Calculated properties

Calculations on trigonal CaMnCrO4 (P3) with a learned potential, on a structure that the potential relaxed and DFT didn't yield a MLIP-relaxed volume (no DFT relaxation) of 10.41 A^3/atom, an E_f (MLIP energy and geometry, not DFT-relaxed) of -2.487 eV per atom and a machine-learned force field energy above the hull of competing phases (MLFF-optimised geometry, not optimised by DFT) of 94 meV/atom.
With a learned potential, on a structure that the potential relaxed and DFT didn't, we obtain for orthorhombic Zr6Ga3Ge7AsTe (Pmm2) a MLIP-relaxed volume (no DFT relaxation) of 18.59 A^3/atom, an E_f (MLIP energy and geometry, not DFT-relaxed) of -0.705 eV per atom and a machine-learned force field energy above the hull of competing phases (MLFF-optimised geometry, not optimised by DFT) of 34 meV/atom.
With a learned potential, on a structure that the potential relaxed and DFT didn't, we obtain for Co18Ge17B (Imm2) a MLIP-relaxed volume (no DFT relaxation) of 13.43 A^3/atom, an E_f (MLIP energy and geometry, not DFT-relaxed) of -0.167 eV per atom and a machine-learned force field energy above the hull of competing phases (MLFF-optimised geometry, not optimised by DFT) of 65 meV/atom.
With a learned potential, on a structure that the potential relaxed and DFT didn't, we obtain for tetragonal KZr2Nb2Ge2O (P4/nmm) a MLIP-relaxed volume (no DFT relaxation) of 18.64 A^3/atom, an E_f (MLIP energy and geometry, not DFT-relaxed) of -1.104 eV per atom and a machine-learned force field energy above the hull of competing phases (MLFF-optimised geometry, not optimised by DFT) of 120 meV/atom.
With a learned potential, on a structure that the potential relaxed and DFT didn't, we obtain for monoclinic LaSc8Ge2S8 (P2/m) a MLIP-relaxed volume (no DFT relaxation) of 20.21 A^3/atom, an E_f (MLIP energy and geometry, not DFT-relaxed) of -1.895 eV per atom and a machine-learned force field energy above the hull of competing phases (MLFF-optimised geometry, not optimised by DFT) of 36 meV/atom.
Calculations on orthorhombic HfOS (Pca21) with a learned potential, on a structure that the potential relaxed and DFT didn't yield a MLIP-relaxed volume (no DFT relaxation) of 15.30 A^3/atom, an E_f (MLIP energy and geometry, not DFT-relaxed) of -2.535 eV per atom and a machine-learned force field energy above the hull of competing phases (MLFF-optimised geometry, not optimised by DFT) of 339 meV/atom.
Calculations on tetragonal Zr2S (I4/mmm) with a learned potential, on a structure that the potential relaxed and DFT didn't yield a MLIP-relaxed volume (no DFT relaxation) of 17.66 A^3/atom, an E_f (MLIP energy and geometry, not DFT-relaxed) of -0.960 eV per atom and a machine-learned force field energy above the hull of competing phases (MLFF-optimised geometry, not optimised by DFT) of 306 meV/atom.
With a learned potential, on a structure that the potential relaxed and DFT didn't, we obtain for orthorhombic CaSiO3 (Pnma) a MLIP-relaxed volume (no DFT relaxation) of 12.77 A^3/atom, an E_f (MLIP energy and geometry, not DFT-relaxed) of -3.269 eV per atom and a machine-learned force field energy above the hull of competing phases (MLFF-optimised geometry, not optimised by DFT) of 149 meV/atom. In the lab, CaSiO3 (P-1) shows a volume of 13.36 Å³/atom (diffraction). In the lab, CaSiO3 (pseudo-wollastonite) shows a formation enthalpy of -376.6 kcal/mol (298 K).
With a learned potential, on a structure that the potential relaxed and DFT didn't, we obtain for rhombohedral Ag2Te3I2 (R-3m) a MLIP-relaxed volume (no DFT relaxation) of 33.98 A^3/atom, an E_f (MLIP energy and geometry, not DFT-relaxed) of -0.058 eV per atom and a machine-learned force field energy above the hull of competing phases (MLFF-optimised geometry, not optimised by DFT) of 117 meV/atom.
Calculations on tetragonal Sr4Bi4WO13 (P4/m) with a learned potential, on a structure that the potential relaxed and DFT didn't yield a MLIP-relaxed volume (no DFT relaxation) of 20.00 A^3/atom, an E_f (MLIP energy and geometry, not DFT-relaxed) of -2.122 eV per atom and a machine-learned force field energy above the hull of competing phases (MLFF-optimised geometry, not optimised by DFT) of 122 meV/atom.
With a learned potential, on a structure that the potential relaxed and DFT didn't, we obtain for orthorhombic BaYPt2 (Pmn21) a MLIP-relaxed volume (no DFT relaxation) of 24.93 A^3/atom, an E_f (MLIP energy and geometry, not DFT-relaxed) of -0.952 eV per atom and a machine-learned force field energy above the hull of competing phases (MLFF-optimised geometry, not optimised by DFT) of 40 meV/atom.
Calculations on triclinic Sr8AuSn7O24 (P-1) with a learned potential, on a structure that the potential relaxed and DFT didn't yield a MLIP-relaxed volume (no DFT relaxation) of 13.00 A^3/atom, an E_f (MLIP energy and geometry, not DFT-relaxed) of -2.419 eV per atom and a machine-learned force field energy above the hull of competing phases (MLFF-optimised geometry, not optimised by DFT) of 53 meV/atom.
Calculations on trigonal Ca5Rh6B20 (P-3m1) with a learned potential, on a structure that the potential relaxed and DFT didn't yield a MLIP-relaxed volume (no DFT relaxation) of 11.60 A^3/atom, an E_f (MLIP energy and geometry, not DFT-relaxed) of -0.290 eV per atom and a machine-learned force field energy above the hull of competing phases (MLFF-optimised geometry, not optimised by DFT) of 219 meV/atom.
Calculations on tetragonal Na2SrBr4 (P4122) with a learned potential, on a structure that the potential relaxed and DFT didn't yield a MLIP-relaxed volume (no DFT relaxation) of 33.42 A^3/atom, an E_f (MLIP energy and geometry, not DFT-relaxed) of -2.057 eV per atom and a machine-learned force field energy above the hull of competing phases (MLFF-optimised geometry, not optimised by DFT) of 44 meV/atom.
With a learned potential, on a structure that the potential relaxed and DFT didn't, we obtain for orthorhombic Y2MoO5 (Pnma) a MLIP-relaxed volume (no DFT relaxation) of 13.73 A^3/atom, an E_f (MLIP energy and geometry, not DFT-relaxed) of -3.122 eV per atom and a machine-learned force field energy above the hull of competing phases (MLFF-optimised geometry, not optimised by DFT) of 189 meV/atom.
With a learned potential, on a structure that the potential relaxed and DFT didn't, we obtain for tetragonal LaZrAl (I4/mmm) a MLIP-relaxed volume (no DFT relaxation) of 26.69 A^3/atom, an E_f (MLIP energy and geometry, not DFT-relaxed) of -0.230 eV per atom and a machine-learned force field energy above the hull of competing phases (MLFF-optimised geometry, not optimised by DFT) of 124 meV/atom.